Computed values

Compound  Space group  System  Method  Remark  top zone-centre optical mode [cm⁻¹]  observed
cubic palladium diselenide  No. 205  at 4 GPa  PBEsol  without LO-TO splitting  208  PdSe2 (orthorhombic puckered pentagonal layered, Pbca) at ambient pressure: highest zone-centre phonon 271.5 cm⁻¹ (300 K, Raman)
trigonal ZrCr2SiC4  No. 156  -  r2SCAN  without LO-TO splitting  717  -
tetragonal ordered Mg0.2Cd0.4Hg0.4Se  No. 119  -1.2% uniaxial strain along [110]  HSE06  without LO-TO splitting  297  -
KTaO3  R-3  -  PBEsol  without LO-TO splitting  775  KTaO3 (phase not stated): highest zone-centre phonon 837 cm⁻¹ (12 K, LO4 mode, infrared)
rhombohedral Ag2ZrCl6  No. 148  -  PET-MAD-S 1.6+D3(BJ) (machine-learned potential)  without LO-TO splitting  321  -
monoclinic HgBiOSe  No. 5  -  PBEsol  without LO-TO splitting  439  -
orthorhombic Ca2MgO3  No. 71  at 1.5 GPa  PBEsol  without LO-TO splitting  472  -
trigonal Ba3GeSn2O9  No. 164  -  HSE06  without LO-TO splitting  768  -
Rb2AgIrCl6  I4/m  -  PBEsol  without LO-TO splitting  329  -
La2CdCuSi2  P-6m2  -  MACE-MPA-0 (machine-learned potential)  without LO-TO splitting  297  -
Rh2CuAl  P4/mmm  -  HISS  without LO-TO splitting  306  -
1T-silicon ditelluride  -  -  LDA  without LO-TO splitting  304  -